First-principles data

With GLLB-SC, we obtain for In2AlP3 (P3m1) (+1.6% uniaxial strain along [0001]) an electron effective mass of 0.12 mₑ.
With PBE, we obtain for monoclinic RuFeTe2Se2 (P2/m) (biaxially strained by +0.5% in the (100) plane) (remark: doubtful) a strain energy per atom of 0.624 meV/atom and a mean in-plane normal stress in the tension-positive convention of 1.059 GPa.
With PBE, we obtain for orthorhombic Nd2MnGe2P (Pnnm) a lattice parameter a of 11.07 Å, a unit cell dimension b of 11.34 Å and a c of 4.045 Å.
With Stillinger-Weber (force field), we obtain for tetragonal ordered ZnSe0.5S0.5 (P-4m2) (biaxially strained by +1% in the (001) plane) a volume of 21.7 Å3/atom.
Calculations on rhombohedral Al2NP (R3m) (biaxially strained by +2.4% in the (0001) plane) with PBEsol (remark: without LO-TO splitting) yield a top zone-centre optical mode of 641 cm^-1.
With MACE-MPA-0+D3(BJ) (machine-learned potential), we obtain for cubic PbTiO3 (Pm-3m) (at 7.5 GPa) a volume of 11.9 Å3/atom. Experimentally, PbTiO3 (P4mm) at ambient pressure has a volume of 12.62 Å³/atom (298 K, diffraction).
With MACE-MPA-0 (machine-learned potential), we obtain for PtNiSi2 (Pmn21) (-0.75% uniaxial strain along [010]) a volume of 13.8 Å3/atom.
With HSE06, we obtain for an isolated sheet of tin diselenide (SnSe2) a CBM depth below vacuum of 5.02 eV.
With PBE, we obtain for orthorhombic LiBa2V2Ge (Fddd) a volume of 28.5 Å3/atom.
With MACE-MPA-0 (machine-learned potential), we obtain for monoclinic ordered In0.5Ga1.5O3 (Cm) a volume of 12.2 Å3/atom.
Calculations on sinoite (disilicon dinitride oxide) (-1.2% uniaxial deformation along [100]) with PBE (remark: doubtful) yield a directionally averaged hole effective mass (harmonic mean) of 2.635 mₑ.
With PBEsol, we obtain for monoclinic ordered Y3Sc0.5Ga0.5N4 (C2/m) a ΔHf of -1.63 eV atom⁻¹.
With PBE0@PBE, we obtain for orthorhombic ordered Ba0.5Sr0.5Zr0.5Hf0.5O3 (Pmmm) (at 2.5 GPa) a calculated minimum direct band gap of 6.071 eV.
Calculations on monoclinic ordered Sn0.3Ge0.4Si0.3 (Cm) with MACE-MPA-0 (machine-learned potential) yield a Debye temperature from elastic constants of 261.3 K.
With PBE, we obtain for cubic CoNi3Si8 (Pm-3m) (biaxially strained by -1% in the (111) plane) a lattice parameter a of 5.382 Å, a crystal density of 4.896 g cm⁻³, a mean NN distance of 2.317 Å, a shortest Ni–X distance (X in the first shell) of 2.332 Å, a maximum distance from Ni to its first-shell neighbors of 2.350 Å and a relative change in the (111) interplanar spacing of 0.615 %.
With r²SCAN, we obtain for rhombohedral MoRu (R-3m) (remark: doubtful: it includes the strain energy of another functional's geometry) a ΔE relative to Amm2 of -34.24 meV/atom.
Calculations on orthorhombic Sr2TiSnO6 (Pmm2) with PBE yield a crystal density of 5.543 g cm⁻³, a mean NN distance of 2.110 Å, a lattice parameter a of 4.027 Å, a unit cell dimension b of 8.009 Å, a c of 4.068 Å and an average Sr-site bond length (12 nearest neighbors) of 2.854 Å.
With PBE, we obtain for rhombohedral KBiTe2 (R-3m) (biaxially strained by +1.6% in the (0001) plane) a lowest zone-centre optic mode frequency (negative when imaginary) of 57.16 cm^-1.
Calculations on Mg3CdZn4O8 (Pm) with SevenNet-0+D3(BJ) (machine-learned potential) yield a Voigt–Reuss–Hill shear modulus of 37.33 GPa and a Hill Young's modulus EH of 101.9 GPa.
With WC, we obtain for rhombohedral NaSr3BiO6 (R-3c) (+2.4% uniaxial deformation along [1-100]) (remark: doubtful) a directionally averaged hole effective mass (harmonic mean) of 2.454 mₑ.
Calculations on EuSrVO4 (I4mm) (+2% uniaxial strain along [100]) with LAK (remark: doubtful) yield a mean density of states in a window of roughly ±0.2 eV centred on EF of 0.559 states/eV per atom and a spin polarisation in the vicinity of the Fermi level of 99.99 %.
Calculations on tetragonal SrCuNiAs2 (I-4m2) (biaxially strained by +1.5% in the (110) plane) with PBEsol yield a mean density of states in a window of roughly ±0.2 eV centred on EF of 0.410 states/eV per atom, a strain energy per atom of 2.313 meV/atom and a mean in-plane normal stress in the tension-positive convention of 1.469 GPa.
Calculations on orthorhombic Na6Cl5Br (Cmmm) (biaxially strained by -1% in the (010) plane) with PBE yield a static dielectric constant κ of 6.4.
Calculations on monoclinic W3Co3SnGeSi2 (Pm) with LDA yield a calculated electronic band gap of 0.00 eV.
With PBEsol, we obtain for Ga4AlAs5 (I-4) a volume of 22.7 Å3/atom.
Calculations on trigonal BaSr2Zr3O9 (P-3m1) with AM05 (remark: without LO-TO splitting) yield a top zone-centre optical mode of 818 cm^-1.
Calculations on orthorhombic ordered In0.5Al0.5As0.5P0.5 (Pmm2) with PBEsol yield a directionally averaged hole effective mass (harmonic mean) of 0.176 mₑ.
With PBEsol, we obtain for rhombohedral ordered In0.5Al0.5ScO3 (R3) (biaxially strained by +0.5% in the (0001) plane) a volume of 11.1 Å3/atom.
Calculations on hexagonal GaBNP (P-6m2) with MACE-MPA-0 (machine-learned potential) (remark: doubtful: it includes the strain energy of another functional's geometry) yield a ΔHf of -0.13 eV atom⁻¹.
With PBEsol, we obtain for tetragonal PbSiGe2 (P-4m2) a mean density of states in a window of roughly ±0.2 eV centred on EF of 0.115 states/eV per atom.
With PBEsol, we obtain for Pt4GeSi (C2/m) (at 6 GPa) a volume of 15.4 Å3/atom.
Calculations on cubic gallium arsenide (GaAs) (Pa-3) (in the InAs lattice) with PBE yield a calculated electronic band gap of 0.00 eV. As measured, unstrained GaAs (phase not stated) has a band gap of 1.4 eV (cesiated surface).